With DFT-LDA, we obtain for a 2D form of PtHfSe2Te2 (under an in-plane biaxial strain of -0.75%) an energy relative to the unstrained structure of 1.220 meV/atom and an average in-plane stress σ2D (+ tensile, − compressive) of -0.522 N/m.
Calculations on ferroelectric orthorhombic hafnium oxide with HSE03 yield a calculated minimum vertical band gap of 6.062 eV. Experiment gives HfO2 (monoclinic, P21/c) a smallest direct gap of 5.61 eV (powder, 300 K, diffuse reflectance).
With PET-OMat-S (machine-learned potential), we obtain for Ni3PSn2Cl (space group R3m) a stiffness matrix element C44 of 29.87 GPa.
With HSE06 hybrid DFT, we obtain for a 2D form of ScGe2SbS5 (-1% uniaxial strain along the shortest lattice vector) a calculated band-gap energy of 1.20 eV.
Calculations on the barium titanium manganese oxide Ba2TiMnO6 (space group P4/mmm) with AM05 (remark: not the ground state) yield a total density of states (TDOS) at EF of 0.152 states/eV per atom, an electron spin polarization in an energy window around EF of 100 % and a maximum site-projected spin moment of 2.698 μB.
With HSE06 hybrid DFT, we obtain for a 2D form of GeSnSSe3 a calculated band-gap energy of 0.87 eV.
Calculations on the sodium zinc germanide Na2ZnGe (space group Cmcm) with r2SCAN meta-GGA (remark: doubtful) yield a near-Fermi-level density of states (DOS, window half-width ≈ 0.2 eV) of 0.062 states/eV per atom.
With PET-MAD-S 1.6 (machine-learned potential), we obtain for the zirconium titanium silicide ZrTiSi4 (space group C2/m) (+0.8% biaxial strain parallel to (100)) an energy relative to the unstrained structure of 1.723 meV/atom and a mean biaxial stress (tension positive) of 2.198 GPa.
Calculations on the hafnium tantalum silicide HfTa3Si4 (space group Pmm2) with PET-MAD-S 1.6 (machine-learned potential) (remark: doubtful: it relaxed to a cell whose proportions differ from the given one's by over 8%) yield an E_form of -0.30 eV/atom.
Calculations on InAlGa2N2As2 (space group P3m1) with WC yield an E_form of -0.14 eV/atom.
Calculations on Sn3GeSi (space group R3m) (-3% biaxial strain parallel to (0001)) with PET-OMat-S (machine-learned potential) yield an energy relative to the unstrained structure of 18.29 meV/atom and a mean biaxial stress (tension positive) of -3.299 GPa.
With TPSS, we obtain for zinc blende ZnS (space group F-43m) (remark: doubtful: it includes the strain energy of another functional's geometry) a ΔE relative to R3m (form 1) of -0.24 meV/atom.
With DFT (PBEsol), we obtain for MgCd3Zn4O8 (space group P3m1) (-2% biaxial strain in the (0001) plane) (remark: doubtful: the gap is so narrow that the bands may be inverted) a directionally averaged hole effective mass (harmonic mean) of 0.240 mₑ.
Calculations on chromium(III) fluoride (space group R-3c) (+2.4% biaxial strain parallel to (0001)) with PBEsol+U yield a calculated band-gap energy of 2.65 eV.
With DFT-LDA, we obtain for the In-Ga compound In3Ga (space group Cmmm) a near-Fermi-level density of states (DOS, window half-width ≈ 0.2 eV) of 0.407 states/eV per atom.
With DFT (PBEsol), we obtain for Al4PAs2Sb (space group R3m) a wavenumber of the lowest-lying optical phonon at the Brillouin zone centre (negative if imaginary) of 47.02 cm⁻¹.
With r²SCAN+rVV10, we obtain for ReSSe (space group P-3m1) (+1% biaxial strain in the (0001) plane) a calculated band-gap energy of 0.00 eV. In the lab, unstrained ReSSe (alloy, P-1) shows an optical gap of 1.39 eV (exciton peak in optical absorption).
With DFT (PBEsol), we obtain for the strontium hafnium tin oxide Sr2HfSnO6 (space group Fm-3m) (remark: doubtful) a directionally averaged hole effective mass (harmonic mean) of 1.189 mₑ.
Calculations on InLiSeTe (space group I212121) (+0.75% biaxial strain parallel to (001)) with DFT (PBE) yield an electron effective mass m* of 0.21 mₑ.
With MACE-MPA-0 (machine-learned potential), we obtain for Ti12In2SnSi (space group P-6m2) (remark: without LO-TO splitting) a highest-frequency Γ mode without LO–TO splitting of 238 cm⁻¹.
With DFT (PBE), we obtain for MgMnOSe (space group Pm) a magnetization M of 0.00 μB/atom.
With SevenNet-l3i5 (machine-learned potential), we obtain for InBSF4 (space group F-43m) (remark: without LO-TO splitting) a highest-frequency Γ mode without LO–TO splitting of 991 cm⁻¹.
Calculations on ZrTaSi2 (space group P4/mmm) with PET-OMat-S (machine-learned potential) yield a GH of 53.10 GPa, a Hill Young's modulus EH of 140.8 GPa, a stiffness matrix element C11 of 200.1 GPa, a stiffness matrix element C12 of 159.2 GPa, a stiffness matrix element C13 of 40.17 GPa and a stiffness matrix element C33 of 332.7 GPa.
With optB88-vdW, we obtain for the niobium vanadium oxide Nb3VO8 (space group Cmmm) (remark: not the ground state) a near-Fermi-level density of states (DOS, window half-width ≈ 0.4 eV) of 0.492 states/eV per atom, an electron spin polarization in an energy window around EF of 28.28 % and a maximum site-projected spin moment of 1.960 μB.
With PET-OMat-S (machine-learned potential), we obtain for the Mn-Fe-Pd-Ni compound MnFePd3Ni3 (space group Pmm2) a compression modulus of 151 GPa.
With r2SCAN meta-GGA, we obtain for the scandium lead niobium oxide ScPb2NbO6 (space group Amm2) (-1.5% biaxial strain parallel to (001), zero out-of-plane strain) a directionally averaged hole effective mass (harmonic mean) of 0.581 mₑ, an energy relative to the unstrained structure of 6.830 meV/atom and a mean biaxial stress (tension positive) of -4.926 GPa.
With r²SCAN+rVV10, we obtain for AlB2N3 (space group C2/m) a volume per atom of 10.3 Å³ per atom.
With DFT (PBE), we obtain for the titanium vanadium oxide Ti3VO8 (space group Cm) (-1.5% biaxial strain parallel to (001)) an a of 12.10 angstrom, a unit-cell parameter b of 3.706 angstrom, a c of 6.678 angstrom, a mass density of 3.736 g/cm^3, a ⟨dNN⟩ of 1.836 angstrom and a shortest V–neighbor distance in the first coordination shell of 1.664 angstrom.
Calculations on Nb3Si (space group Pm-3m) with DFT (PBE) yield an average Fermi velocity of 2.978 10⁵ m/s.
Calculations on Ga4S3Te3 (space group C2/m) with r²SCAN+rVV10 yield a near-Fermi-level density of states (DOS, window half-width ≈ 0.2 eV) of 0.218 states/eV per atom.
With PBE+U, we obtain for Gd5Ge2Sb2 (space group Cmce) a volume per atom of 27.2 Å³ per atom.
With DFT (PBE), we obtain for W2S3Se (space group P3m1) (ε_[11-20] = +3%, uniaxial) an electron effective mass m* of 0.42 mₑ.